stannite-type HgCu$_2$GeS$_4$ by PBE+rVV10L (remark: doubtful: so small a gap may close between the k-points) → calculated band gap E$_g$ 0.06 eV; vs experiment: HgCu2GeS4 (high-temperature orthorhombic, Pmn21): band gap = 1.6 eV
TaNbO5 (Pmm2), -2% uniaxial strain along [001] by PBE → longest Ta bond length in the first coordination shell 2.228 Å, mean lateral strain ε$_{lat}$ 0.328 %
CSi$_2$ (P$\bar{3}$m1, No. 164) by LDA → density of electronic states g(E) within roughly 0.2 eV on either side of the Fermi level 0.220 states/eV per atom
WReSe4 (P-6m2) by PBE (remark: doubtful: it includes the strain energy of another functional's geometry) → E$_f$ -0.28 eV atom⁻¹
ordered W$_{0.25}$Mo$_{0.75}$S$_2$, free-standing 2D crystal, uniaxial Δa/a$_0$ = +1.5%, with a the shortest lattice vector by PBEsol → strain energy per atom 2.436 meV per atom, 2D uniaxial stress σ (positive in tension) 1.927 N/m
rock-salt BaO (Fm-3m) by HSE06@PBE → calculated band gap E$_g$ 3.38 eV; vs experiment: band gap = 4.0 eV (rocksalt)
VBiSe$_4$ (P2/m, No. 10) by LDA → total magnetic moment per atom 0.00 μB/atom
ordered CoGe$_{0.125}$Si$_{0.875}$ (R3, No. 146) by vdW-DF-cx (remark: doubtful: it includes the strain energy of another functional's geometry) → E$_f$ -0.61 eV atom⁻¹
VMo$_3$S$_2$Te$_6$ (Pmm2, No. 25), +3% isotropic strain within the (010) plane by rev-vdW-DF2 → atomic volume 24.5 Å^3/atom
B2 RuTi (Pm$\bar{3}$m, No. 221) by AM05 → density of electronic states g(E) within roughly 0.2 eV on either side of the Fermi level 0.253 states/eV per atom, average Fermi velocity 7.384 10⁵ m/s
PbHfSrBaO$_6$ (P4$_2$/mmc, No. 131) by PBEsol → calculated density 7.991 g/cc, nearest-neighbor distance averaged over all atoms 2.244 Å, lattice parameter a 5.915 Å, unit cell dimension c 8.395 Å, average of the 6 shortest interatomic distances from the Pb site 2.124 Å
alpha-CsCl, +1.5% equibiaxial strain in (001), other strain components zero by AM05 → strain energy per atom 2.180 meV per atom, mean biaxial stress (tension positive) 0.619 GPa
TiO$_2$ (Pnma, No. 62) by GFN1-xTB (tight binding) (remark: doubtful: it relaxed to a cell whose proportions differ from the given one's by over 8%) → atomic volume 14.8 Å^3/atom; vs experiment: TiO2 (P42/mnm): volume = 10.39 Å³/atom (300 K, diffraction)
NbVMn$_2$O$_6$ (R3, No. 146) by PBE (remark: not the ground state) → total magnetic moment per atom 1.20 μB/atom
Ni$_2$CoSi$_6$ (Immm, No. 71), -1.5% isotropic strain within the (001) plane by PBEsol → atomic volume 12.5 Å^3/atom
GeSb$_2$Te$_4$, free-standing 2D crystal, in the SnSb$_2$Te$_4$ lattice by PBE → CBM depth below vacuum 4.39 eV